Experiment gives unstrained ZnS (15-layer polytype, R3m) a volume of 19.85 Å³/atom (diffraction). Within LDA, 15R-ZnS (R3m) (-3% uniaxial strain along [1-100]) is found to have an atomic volume of 18.8 Å3/atom. Experiment gives Cs2LiScCl6 (R-3m) at ambient pressure a volume of 27.66 Å³/atom (diffraction). Cs2LiScCl6 (Fm-3m) (pressurized to 1 GPa) was studied in HSE12s, where its atomic volume equals 26.3 Å3/atom.